DFT results

GGA-PBEsol run on rock-salt ScBi (Fm-3m), (110) surface, 12.6 Å film finished: work function = 4.07 eV
rev-vdW-DF2 run on TiTaGe2Si2 (100) (C2), 4.3 Å thick film finished: work function = 4.57 eV
rev-vdW-DF2 run on rhombohedral graphite (carbon), two-dimensional structure, thickness of 4 layers (remark: doubtful) finished: work function = 4.46 eV [expt.: C (graphene monolayer, P63/mmc): work function = 4.47 eV (monolayer, UPS)]
DFT-LDA run on TiMo2Si6 (001) (C222), 19.5 Å thick film finished: work function = 4.74 eV
r²SCAN run on SrSnP, (100)-oriented film, roughly 9 angstroms thick, using the ordered phase's crystallographic axes finished: work function = 3.34 eV
optB88-vdW run on MgAgAs-type LuNiSb (110), 8.7 Å thick film finished: work function = 3.73 eV
GGA-PBEsol run on Ta2PdS6, sheet finished: work function = 5.53 eV
r²SCAN run on rocksalt scandium monoselenide (001), 16.2 Å thick film finished: work function = 3.15 eV
r²SCAN run on Cu5Zn2 (R-3m), (11-20) surface, 6.6 Å film finished: work function = 4.32 eV
GGA-PBEsol run on RuIr, (110)-oriented film, ~8 Å thick ({100} of the parent cubic lattice), outermost Ir replaced by Ge finished: work function = 4.58 eV
RPBE run on full-Heusler VCo2Sn (110), 4.3 Å thick film (remark: doubtful) finished: work function = 4.38 eV
GGA-PBEsol run on Sn2Ge2H, sheet, with Cl for the outermost H finished: work function = 6.12 eV
GGA-PBE run on GeSb2SeTe3, Pb substitutional on Sb (Pb_Sb) (site 2 of 2) in a sheet, biaxially strained in plane by +1%, doped at 1 in 8 (remark: doubtful) finished: work function = 4.75 eV
GGA-PBE run on NiAs-type titanium monoarsenide (11-20), 7.2 Å thick film finished: work function = 4.28 eV
vdW-DF run on FeCoNi (001) (P2/m), 18.2 Å thick film finished: work function = 4.67 eV
GGA-PBEsol run on marcasite-type RuAs2 (Pnnm), (100) surface, 8.1 Å film finished: work function = 4.82 eV
PBEsol+SOC run on AuGa2, (111)-oriented film, approx. thickness 7 Å, In instead of the outermost Ga finished: work function = 3.92 eV
GGA-PBEsol run on TiGaSb (100) (Fdd2), 3.9 Å thick film finished: work function = 4.49 eV
GGA-PBEsol run on layered lithium cobalt dioxide (11-20) (R-3m), 4.2 Å thick film finished: work function = 4.41 eV [expt.: LiCoO2 (R-3m): work function = 4.36 eV (p-type)]
GGA-PBEsol run on orthorhombic dinickel silicide (100), 9.8 Å thick film finished: work function = 4.75 eV [expt.: Ni2Si (Pnma): work function = 4.9 eV]
GGA-PBE run on GeSi4C (010) (Imm2), 3.6 Å thick film finished: work function = 4.75 eV
GGA-PBEsol run on YNi2P2 (I4/mmm), (100) surface, 3.8 Å film finished: work function = 4.03 eV
GGA-PBEsol run on MnPt3, (111)-oriented film, thickness ≈ 9 Å finished: work function = 5.34 eV
GGA-PBEsol run on Ru2NiAl3 (100) (Cmmm), 8.2 Å thick film finished: work function = 4.84 eV